Computed values

compound	space group	system	measured	theory	volume [Å³/atom]
Sc₂TeS₂	Immm	-	-	r2SCAN meta-GGA	25.2
Ni₁₂In₆TaTe₁₂	P1̄	-	-	r2SCAN+rVV10	20.3
NaSn₂I₅	Cmcm	-	-	r2SCAN meta-GGA	44.6
SrBi₂	P4/mmm	spin-unpolarized	-	r2SCAN+rVV10	37.5
Lu₂SCl₄	Pnna	-	-	r2SCAN meta-GGA	33.1
NaAcTe₂	R3̄m	-	-	r2SCAN+rVV10	36.3
KTaSe2	P63/mmc	-	-	r2SCAN+rVV10	22.2
Ti4Ta3Tc9	Pm-3m	no spin	-	r2SCAN meta-GGA	15.2
2H-Ge₀.₅Si₀.₅	-	-	-	r2SCAN+rVV10	21.1
Sr₄YAlO₆Cl₂	Pmma	-	-	r2SCAN+rVV10	16.4
Cs₇Zn₁₂InSe₁₆	Cm	-	-	r2SCAN+rVV10	27.7
Ba₄CrGeS₈	Pmc2₁	-	-	r2SCAN meta-GGA	27.1
K₄Cu₂Te₂S	I4̄2m	-	-	r2SCAN meta-GGA	31.2
Pt₂Ti₉N₈	I4/mmm	-	-	r2SCAN meta-GGA	10.6
Mg₂CdZnO₄	I4̄2m	-	-	HSE06 hybrid DFT	12.8
BaMg₂₇B₄₈	P6̄2m	-	-	DFT (PBEsol)	11.1
Ba₃Ta₃O₁₀	Cmcm	-	-	r2SCAN meta-GGA	14.6
LiGdAg₇Hg₁₆Ga₇S₃₂	P4̄2m	-	-	r2SCAN meta-GGA	24.0
LiCdTeCl	I2₁2₁2₁	-	-	r2SCAN+rVV10	27.2
NaInS₂	R3̄m	-	volume 20.76 Å³/atom (diffraction)	r2SCAN meta-GGA	21.0
LiLaCuAl	F4̄3m	-	-	r2SCAN meta-GGA	19.4
Hf₁₂Re₅Os₄Ag₅	Cmmm	-	-	r2SCAN meta-GGA	17.7
Sc2Hf5N8	I4/mmm	-	-	r2SCAN meta-GGA	12.1
ScIn₂O₂	P3̄m1	-	-	r2SCAN meta-GGA	17.4
BiPaO4	I41/amd	-	-	r2SCAN meta-GGA	13.7
NaLiGa2Ge2Se8	P-4	-	-	r2SCAN+rVV10	26.2
Ti₆SiS₁₄	R3̄	-	-	HSE06+D3	19.7
Hf₃Nb₂Sb₃	P4/nmm	-	-	r2SCAN meta-GGA	21.6
Ca₅Ag₄Mg₅F₂₄	P2₁/c	-	-	r2SCAN+rVV10	12.3
Sr3(BO3)P	P63/mmc	-	volume 19.02 Å³/atom (diffraction)	r2SCAN meta-GGA	19.1
Ti₃Fe₂Hg₂	I4/mmm	-	-	r2SCAN meta-GGA	16.2
LiBaAl₃N₄	P1̄	-	-	r2SCAN meta-GGA	12.1